First-principles data

When CuPt-ordered Ga₂PAs is calculated with PBE+D2 (remark: doubtful: it includes the strain energy of another functional's geometry), the energy of formation is -0.36 eV per atom.
We ran r2SCAN on NbW in Pm-3m and found that its bulk modulus is 243 GPa.
We ran LDA on Hf₂RuNi in P4/mmm, #123 (remark: doubtful: it includes the strain energy of another functional's geometry) and found that its energy of formation is -0.57 eV per atom.
When CsInO₂ in P6₃/mmc, #194 (at 8 GPa) is calculated with PBE, the hole mass (harmonic mean over directions) is 0.886 m_e.
We ran LDA on Ga2AlAs3 in P3m1 and found that its volume is 22.2 Å³ per atom.
We ran HSEsol on In₃GaO₆ in R3, #146 and found that its calculated smallest direct gap is 2.678 eV.
When LaBi2 in Cmmm is calculated with PBEsol, the density of states within about 0.2 eV of the Fermi level is 0.529 states/eV per atom.
We ran PET-OMat-S (machine-learned potential) on Al₄InN₅ in R3̄m, #166 and found that its elastic constant C44 is 144.3 GPa, its Poisson's ratio (Hill average) is 0.212, its longitudinal speed of sound in a polycrystal is 9.014 km/s, its transverse speed of sound in a polycrystal is 5.448 km/s and its elastic Debye temperature is 852.7 K.
When MnP-type NiSi is calculated with PBE, the density of states within about 0.2 eV of the Fermi level is 0.245 states/eV per atom.
When InAlSb₂ in P3m1, #156 is calculated with revPBE (remark: without LO-TO splitting), the top optical phonon is 296 cm⁻¹.
When InAuSb₂ in P3m1, #156 is calculated with PBEsol, the volume is 31.2 Å³ per atom.
We ran PBEsol on Fe₂Si₃ in P4̄c2, #116 (+0.75% uniaxial strain along [100]) (remark: doubtful: the gap is so narrow that the bands may be inverted) and found that its mean electron mass is 2.04 electron masses.
When W₂MoCrN₄ in P3m1, #156 is calculated with PBEsol, the energy of formation is -0.51 eV per atom.
When Cd₄S₂SeTe in Pm, #6 is calculated with revTPSS (remark: doubtful: it includes the strain energy of another functional's geometry), the energy of formation is -0.40 eV per atom.
We ran LDA on ReMoWS₉ in P3m1, #156 and found that its energy of formation is -0.07 eV per atom.
We ran PET-OMat-S (machine-learned potential) on In5Cl9 in R-3c and found that its volume is 31.9 Å³ per atom. Experimentally, it has a volume of 28.01 Å³/atom (diffraction).
We ran HSE06@PBE on In₂AlGaP₃As in Pmm2, #25 and found that its calculated smallest direct gap is 1.536 eV.
We ran HSEsol on Sc₂InGaO₆ in R3, #146 and found that its calculated smallest direct gap is 5.024 eV.
When Al2GaNSb2 in P3m1 is calculated with HSE06, the calculated band gap is 0.00 eV.
We ran PBEsol on L10 FePt in P4/mmm and found that its density of states within about 0.2 eV of the Fermi level is 0.639 states/eV per atom, its spin polarisation near the Fermi level is -35.73 % and its largest spin moment on one atom is 2.834 μB. As measured, it has an ordered moment of 2.8 μB (for Fe, by neutron diffraction, on a bulk sample).
When YInB₂N₄ in P2/m, #10 is calculated with PET-MAD-S 1.6 (machine-learned potential) (remark: without LO-TO splitting), the top optical phonon is 1700 cm⁻¹.
We ran SevenNet-l3i5 (machine-learned potential) on Pb₂NbZrO₆ in P4/mmm, #123 and found that its lowest optical phonon at the zone centre (negative if imaginary) is -116.8 cm⁻¹.
When MnSnTa₂O₈ in C2/m, #12 (spins ferromagnetic) is calculated with r2SCAN, the net moment is 0.42 μB per atom.
When Ta₂MoVC₄ in C2/m, #12 (+2% biaxial strain in the (001) plane) is calculated with MACE-MPA-0 (machine-learned potential), the volume is 10.8 Å³ per atom.